Computed values

We ran DFT-PBEsol on Tm2S3 (space group Ia-3, no. 206) and found that its a is 12.368 Å. As measured, Tm2S3 (Ia-3) has a = 12.489 Å (diffraction).
When WOCl4 (space group I4, no. 79) is calculated with PBE+D3 (remark: D3 may have made this false), the a is 8.517 Å and the lattice constant c is 3.927 Å. As measured, it has a = 8.463, c = 3.989 Å (tetragonal, X-ray powder diffraction).
We ran RPBE on PrLuSe3 (space group Cmcm, no. 63) and found that its a is 4.088 Å, its cell length b is 13.330 Å and its lattice constant c is 10.100 Å. Experiment gives it a = 4.005, b = 12.996, c = 9.865 Å (single crystal, 193 K, single-crystal X-ray diffraction, on the paper's own axes).
When rutile SnO2 (space group P42/mnm) is calculated with AM05, the a is 4.776 Å and the lattice constant c is 3.207 Å. Measurements on SnO2 (P42/mnm) find a = 4.74, c = 3.187 Å (powder, room-temperature XRD).